Relaxed structures from a DFT study of Ge (Fd-3m) with Cd on 3.12% of the Ge sites (1.4×10²¹ cm⁻³); periodic array of neutral dopants, at the undoped r2SCAN lattice

They can include metastable forms, forms that only their symmetry keeps from distorting, and reference structures, such as a clean host or a free molecule. Many lattices were held, and may come from another functional.

A doped cell (CdGe31), relaxed in r2SCAN on the undoped crystal's lattice:
{"group": "I-43m", "cell": {"a": 11.353}, "sites": [["Cd", "2a", 0, 0, 0], ["Ge", "6b", 0, 0, 0.5], ["Ge", "8c", 0.1299, 0.1299, 0.8701], ["Ge", "24g", 0.001, 0.2512, 0.7488], ["Ge", "24g", 0.1237, 0.1237, 0.3744]]}
